Task: estimate the r2SCAN result for Ir₅Ge₇ (space group No. 107).
Answer: lattice constant a 8.029 Å and lattice constant c 6.135 Å

Task: estimate the r2SCAN result for ZrPdGe (space group Pnma).
Answer: density 8.728 g/cm³, mean distance to the nearest neighbour 2.622 Å, lattice constant a 6.708 Å, lattice constant b 3.963 Å, lattice constant c 7.736 Å and mean distance from Pd to its 12 nearest neighbours 2.883 Å
Experimentally, it has a = 6.677, b = 3.954, c = 7.702 Å (quoted from experiment, on the paper's own axes).